Calculated properties

Q: What does PBE0+SOC give for MgSeO4 [I-4] (-1.5% biaxial strain in the (001) plane)?
A: The calculated minimum direct energy gap is 7.077 eV.

Task: estimate the DFT-PBEsol result for O4VY [I4_1/amd].
Answer: atomic volume 13 Å3/atom
Experiment gives it a volume of 13.28 Å³/atom (diffraction).

Q: What does PET-OMat-S+D3(BJ) (machine-learned potential) give for HfS2 [R-3m] (under an applied pressure of 0.5 GPa)?
A: The atomic volume is 22 Å3/atom.

Task: estimate the DFT-HSE06 result for As4Ba3Cd2Cu2 [P-3m1].
Answer: heat of formation -0.9 eV per atom